We ran DFT-r2SCAN on hexagonal Sc2Zr3Pb2B8 (space group P-6m2) and found that its magnetic moment is 0.00 μB/atom. Experimentally, CaMn2O4 (Pbcm) has a volume of 10.64 Å³/atom (2 K, diffraction). We ran r²SCAN+U on marokite (CaMn2O4) and found that its volume is 10.9 Å³/atom. When Sc2FeSi (space group F-43m) is calculated with DFT-HSE06, the theoretical least direct gap is 0.57 eV. When TaRh6Tl5 (space group Cmmm) is calculated with DFT-r2SCAN, the shear modulus is 30 GPa and the Young's modulus is 84 GPa. When a neutral O-site vacancy in hexagonal SnNb3O6 (space group P63) (oxygen-rich environment) is calculated with DFT-r2SCAN, the formation energy is 5.14 eV. When monoclinic GaZr4P2Se4 (space group P2/m) is calculated with DFT-r2SCAN, the density is 5.44 g/cm³, the energy above competing phases is 38 meV/atom, the cohesive energy is 5.27 eV/atom and the states at Fermi level is 0.38 per eV per atom. When orthorhombic Sc3SiS2 (space group Immm) is calculated with DFT-r2SCAN, the shear modulus is 66 GPa and the Young's modulus is 160 GPa. When a neutral O-site vacancy in monoclinic Ca2PbZrO6 (space group P21/c) (oxygen-rich environment) is calculated with DFT-r2SCAN, the formation energy is 2.64 eV. In the lab, MgGeO3 (Pbca) shows an optical gap of 5.68 eV (polycrystal, 295 K, diffuse reflectance). We ran DFT-HSE06 on ilmenite-type MgGeO3 (space group R-3) and found that its theoretical band gap is 6.01 eV. When CuPt3O4 (space group Cmmm) is calculated with DFT-r2SCAN, the volume is 12.4 Å³/atom. When a Na self-interstitial in trigonal ordered Na2Ba0.75Sr0.25MgP2O8 (space group P-3) is calculated with DFT-PBEsol, the binding energy of one added Na atom is -3.22 eV, the voltage for one added Na atom is -3.22 V, the volume that one added Na atom takes up is 39.1 Å³, the change of the cell's net moment with one Na atom added is 0.00 μB and the voltage at which the first Na enters is -3.22 V. We ran DFT-r2SCAN on monoclinic Na2Ti9N12 (0 0 1) (space group C2/m) and found that its surface energy is 0.71 J/m2. We ran RPBE on cubic LiRuGaSn (space group F-43m) and found that its adsorption energy of H by RPBE is -0.22 eV. We ran RPBE on the (101) surface of Cr2MnC2 (space group Pnma) and found that its adsorption energy of H by RPBE is -0.54 eV. We ran DFT-r2SCAN on a neutral Fe-site vacancy in orthorhombic FeNiPt (space group Cmcm) and found that its change of the net moment by a vacancy is -3.51 μB. When monoclinic Ti18S19 (space group Cm) is calculated with DFT-r2SCAN, the magnetic moment is 0.00 μB/atom. We ran DFT-r2SCAN on orthorhombic La3BiO3 (space group Pnnm) (elements: metals) and found that its energy of the cheapest swap of two unlike atoms is 4.96 eV. We ran r²SCAN+U on orthorhombic Ca2FeCrO5 (space group Pmc21) and found that its bulk modulus is 131 GPa. We ran an optimally tuned hybrid with spin-orbit coupling on MgBe3Po2Te2 (space group P-4m2) and found that its theoretical band gap is 2.16 eV. When monoclinic BaSn2O5 (space group C2/c) is calculated with DFT-HSE06, the theoretical band gap is 3.14 eV. We ran DFT-r2SCAN on rhombohedral NaSiB3 (space group R-3m) and found that its volume is 11.8 Å³/atom. When tetragonal Y4Sb3O (0 0 1) (space group P4/nmm) is calculated with DFT-r2SCAN, the work function is 3.83 eV. Experimentally, Bi2Te3 (R-3m) has a volume of 33.95 Å³/atom (diffraction). We ran optB86b-vdW on Bi2Te3 (space group P-31c) and found that its volume is 36.5 Å³/atom. We ran DFT-r2SCAN on tetragonal Sc2BiSb (space group P4/mmm) and found that its theoretical band gap is 0.00 eV.